Simulation summary

- Sc2Cl3Br3 in R3, No. 146: PBE+D3(BJ) formation energy -2.12 eV per atom
- barium strontium tantalum oxide Ba3SrTa2O9 in P63/mmc, No. 194, (10-10) biaxial strain, ε = -0.8%: DFT (PBEsol) volume 16.2 Å³ per atom; vs lab value: unstrained Ba3SrTa2O9 (P63/mmc): volume = 16.34 Å³/atom (diffraction)
- Co2CaCO in Fmmm, No. 69: DFT (PBE) formation energy -0.42 eV per atom
- Bi3AlO6 in R3, -1.5% biaxial strain in the (0001) plane: PET-OMAD-S+D3(BJ) (machine-learned potential) energy relative to the unstrained cell 4.637 meV/atom, mean in-plane stress, positive in tension -3.559 GPa